First-principles data

compound	symmetry	system	method	result	lab value
Al$_3$Ga$_2$InP$_6$	No. 156	-	DD-RSH-CAM	calculated E$_g$ 2.08 eV	-
Sn3VS7Te	P3m1	-	rVV10	average DOS within approximately ±0.4 eV of the Fermi level 0.269 states/eV per atom; spin polarization around the Fermi energy 61.62 %; Voigt–Reuss–Hill shear modulus 18.74 GPa; Hill-averaged Young's modulus 47.84 GPa; c$_{11}$ 104.2 GPa; c$_{12}$ 35.65 GPa	-
beta1-Cu3Al	Fm-3m	+0.75% uniaxial strain along [111]	r2SCAN meta-GGA	mean atomic volume 12.1 Å3/atom	-
Nb4Ni	Fmmm	at 4 GPa	DFT (PBEsol)	lowest Γ-point phonon frequency excluding acoustic modes (imaginary reported as negative) 77.16 1/cm	-
BaO4Br2	Ccce	-	HSE06+D3	lowest Γ-point phonon frequency excluding acoustic modes (imaginary reported as negative) 60.40 1/cm	-
ordered GaP$_{0.8}$As$_{0.2}$	No. 82	-	r2SCAN meta-GGA	hole effective mass (harmonic mean over directions) 0.209 mₑ	-
ordered KAl$_{0.5}$In$_{0.5}$Te$_2$	No. 121	-	SevenNet-0 (machine-learned potential)	Voigt–Reuss–Hill shear modulus 6.54 GPa; Hill-averaged Young's modulus 16.90 GPa; c$_{11}$ 20.53 GPa; c$_{12}$ 8.54 GPa; c$_{13}$ 6.83 GPa; c$_{33}$ 41.65 GPa	-
PtHgCl$_6$	No. 12	uniaxially strained by +1.5% along [001]	RS-DDH	calculated E$_g$ 3.14 eV	-
SnInAlSrO$_6$	No. 146	-	r2SCAN+D3(BJ)	heat of formation -2.48 eV/atom	-
RhFeF$_6$	No. 148	-	PBEsol+DMFT	maximum PM-phase persistent d-shell moment 4.818 Bohr magnetons; maximum instantaneous local moment of a d shell 4.836 Bohr magnetons	-
ZnTe	R3m	-	r2SCAN meta-GGA	mean atomic volume 28.6 Å3/atom	ZnTe (F-43m): volume = 28.22 Å³/atom (diffraction)
Na2In2SeTe3	C2	-	r2SCAN meta-GGA	hole effective mass (harmonic mean over directions) 0.492 mₑ; Voigt–Reuss–Hill shear modulus 6.64 GPa; Hill-averaged Young's modulus 18.13 GPa; Poisson's ratio ν$_H$ in the Hill approximation 0.365; longitudinal sound velocity v$_l$ (polycrystalline) 2.718 km/s	-
SnSi$_5$	No. 119	uniaxially strained by +1.5% along [001]	DFT-LDA	calculated minimum direct band gap 0.297 eV	-
AgNi$_2$Ge	No. 123	-	MACE-MPA-0 (machine-learned potential)	bulk modulus K 146 GPa	-
GaZn$_2$V	No. 123	-	DFT-LDA	average DOS within approximately ±0.2 eV of the Fermi level 0.314 states/eV per atom; avg. Fermi velocity v$_F$ 4.616 10⁵ m/s	-
HfNi5	Cmmm	-	DFT (PBEsol)	average DOS within approximately ±0.2 eV of the Fermi level 1.021 states/eV per atom	-